Simulation summary

formula, space group, system, experiment, functional, remark, result
SiSe₂(110) surface, I-42d, thickness t = 10.6 Å, -, HSE06@PBE, -, IP 6.8 eV
MgFeClI₃, -, ultrathin sheet, -, HSE06, -, largest local magnetic moment (spin contribution) 3.608 Bohr magnetons
TaNbW₅Mo, R3m, "neutral tungsten-on-tantalum antisite (W_Ta), 32-atom supercell", -, r2SCAN, -, average displacement of first-nearest-neighbor atoms away from the defect site -0.021 Å; maximum host-atom displacement 0.022 Å
GaAlO₃(100) surface, Pmn2₁, thickness t = 7.7 Å, "GaAlO3 (alloy, R-3c): band gap = 6.45 eV (film, XPS energy-loss onset)", HSEsol, "doubtful: the cells may differ in a second way, such as a distortion that only some of them made, so their differences needn't come from the stated change", calculated Eg (direct) 4.263 eV
Mg₂CdZn₃S₆, P3m1, "substitutional lithium on the magnesium site (Li_Mg) (site 2 of 2), on 1 of 6 sublattice sites", -, PBE, -, lattice parameter a 3.938 Å; unit-cell parameter c 19.55 Å; mean dopant-site bond length (CN = 4) 2.401 Å; relative change in mean atomic volume -1.036 %
MgZnSe2, P3m1, "(11-20) surface, 6.1 Å film", -, PBEsol, -, electron affinity χ 3.5 eV
AuAg(11-20) surface, R-3m, thickness t = 5.9 Å, -, PBE, doubtful, density of electronic states g(E) within roughly 0.2 eV on either side of the Fermi level 0.409 states/eV per atom
HfZr₂TiO₈, Pm, "substitutional bismuth on the titanium site (Bi_Ti), on 1 of 4 sublattice sites", -, vdW-DF-C09, doubtful: it includes the strain energy of another functional's geometry, energy of substitution 7.3 eV